{"compound": "Gd-Pd-In compound GdPdIn", "space_group": "P-62m, No. 189", "method": "r2SCAN", "incompressibility [GPa]": 93}
{"compound": "Ca-Au-Bi compound Ca2Au2Bi", "space_group": "Cmmm, No. 65", "method": "r2SCAN+rVV10", "incompressibility [GPa]": 57}
{"compound": "lanthanum bismuth telluride (La2BiTe)", "space_group": "I41/amd, No. 141", "method": "r2SCAN+rVV10", "incompressibility [GPa]": 57}
{"compound": "manganese scandium oxide (Mn2Sc2O7)", "space_group": "Fd-3m, No. 227", "method": "r2SCAN", "incompressibility [GPa]": 230}
{"compound": "gold indium tin sulfide (AuIn31Sn16S16)", "space_group": "P1, No. 1", "method": "r2SCAN+rVV10", "incompressibility [GPa]": 44}
{"compound": "Tl2CO3", "space_group": "C2/m, No. 12", "method": "r2SCAN+rVV10", "incompressibility [GPa]": 25}
{"compound": "SrY7Cr8Te8O48", "space_group": "P-1, No. 2", "method": "r2SCAN+U", "incompressibility [GPa]": 154}
{"compound": "yttrium ruthenium boride (YRuB2)", "space_group": "Pnma, No. 62", "method": "r2SCAN", "incompressibility [GPa]": 191}
{"compound": "Sr23GeNb4O32", "space_group": "Cm, No. 8", "method": "r2SCAN", "incompressibility [GPa]": 86}
{"compound": "niobium sulfide (NbS3)", "space_group": "P21/m, No. 11", "method": "r2SCAN+D4", "incompressibility [GPa]": 35}
{"compound": "Co6AlSi", "space_group": "P4/mmm", "method": "r2SCAN", "incompressibility [GPa]": 208}
{"compound": "alpha-Bi2O3", "method": "r2SCAN", "incompressibility [GPa]": 55, "observed": "bulk modulus 85.4 GPa (alpha, monoclinic, powder, 300 K, high-pressure synchrotron XRD)"}